Calculated properties

crystal; space group; case; experiment; method; remark; calculated smallest direct gap [eV]
LiNbO3-type ZnSnO3; -; -; band gap 3.4 eV; HSE06@PBE; -; 3.061
cubic perovskite LaAlO3; -; +3% biaxial strain in the (110) plane; unstrained LaAlO3 (R-3c): band gap 5.6 eV (single crystal, optical measurement); GW (G₀W₀@PBEsol); -; 4.661
Pb3SeTe2; P-3m1, trigonal; -; -; HSE06@PBE; -; 1.014
ordered Sc0.5In0.5N; P3m1, trigonal; -; -; GW (G₀W₀@PBE); -; 1.699
KYInTaO6; P4mm, tetragonal; -; -; LAK; -; 3.383
YSc2AlN4; Pmm2, orthorhombic; -; -; mBJ; -; 1.292
InS; R3m; -; InS (β, orthorhombic): smallest direct gap 2.58 eV; PBEsol+D3; -; 0.628
Al3As2Sb; I-4m2, tetragonal; -; -; HSE03; -; 1.738
WMoS3Se; P3m1, trigonal; -3% biaxial strain in the (0001) plane; -; GFN1-xTB (tight binding); doubtful: it relaxed to a cell whose proportions differ from the given one's by over 8%; 1.177
Ba2HfZrO6; P4/mmm, tetragonal; on the lattice of Sr2HfZrO6; -; DFT (LDA); -; 3.442
ScIn2GaO6; R3; +1% biaxial strain in the (0001) plane; -; DFT (r2SCAN); -; 2.837
alpha-quartz SiO2; P3221, trigonal; -4.5% biaxial strain in the (0001) plane; unstrained SiO2 (P42/mnm): optical gap 8.75 eV (single crystal, 290 K, optical absorption threshold); HSEsol; -; 8.013
LiBiO3; R-3c, rhombohedral; on the lattice of LiNbO3; unstrained LiBiO3 (Pccn): optical gap 1.63 eV (diffuse reflectance); revPBE; -; 0.744
In2ScAlN4; Pm; +3% biaxial strain in the (100) plane; -; HSEsol; -; 1.962
Li2SrTa2O7; I4/mmm; +1.5% uniaxial strain along [001]; Li2SrTa2O7 (Cmcm): optical gap 3.9 eV (roughly, at an unstated temperature, by diffuse reflectance, on a powder); DFT (PBEsol); -; 2.550
ordered Ga0.5Al0.5Sb; P-4m2, tetragonal; -3% biaxial strain in the (001) plane, other dimensions held; -; DFT (PBE); -; 0.630
Li2TaNbO6; R3, rhombohedral; -; -; DFT (PBE); -; 3.609
CaCd2As2; P-3m1, trigonal; -; -; GW (G₀W₀@PBE); -; 0.706
MnPS3; C2/m, monoclinic; +1% biaxial strain in the (001) plane; unstrained MnPS3 (C2/m): band gap 3.0 eV; rev-vdW-DF2; -; 1.097
SnBi2Te4; -; sheet; -; hybrid DFT (HSE06); -; 1.249
beta-Si3N4; P63/m; +0.5% uniaxial strain along [0001]; unstrained Si3N4 (γ, spinel, Fd-3m): band gap 5.05 eV (direct); PBE0@PBE; -; 6.604
Y3GaN4; P3m1, trigonal; -; -; GW (G₀W₀@PBE); -; 1.853
lanarkite-type Pb2MoO5; -; +2% uniaxial strain along [100]; -; HSE06@PBE; -; 4.207
TiSi3O8; C2, monoclinic; -; -; HSE03; -; 5.956
NaLaZr2O6; P4/mmm, tetragonal; at 6 GPa; -; HSE06@PBE; -; 5.276
rutile TiO2; P42/mnm, tetragonal; -1.2% uniaxial strain along [001]; unstrained TiO2 (rutile, P42/mnm): smallest direct gap 3.2 eV; GW (G₀W₀@PBE); -; 3.123
A-type La2O3; -; at 9 GPa; La2O3 (C-form, Ia-3): optical gap 5.6 eV (film, onset of strong absorption, UV absorption edge); vdW-DF-C09; -; 3.875
SnS2; I-42d, tetragonal; -; SnS2 (CdI2 type (C6), P-3m1): smallest direct gap 2.88 eV (direct transition, optical absorption); PBE0@PBE; -; 3.464
Al3B5N8; Pmm2, orthorhombic; at 4.5 GPa; -; PBE0@PBE; -; 5.081
ScSbS3; -; freestanding sheet; -; hybrid DFT (HSE06); -; 2.164
AsB3O6; C2, monoclinic; -; -; GW (G₀W₀@PBE); -; 7.363
In2GaAl3N6; P31m; -; -; DFT (PBE); -; 1.418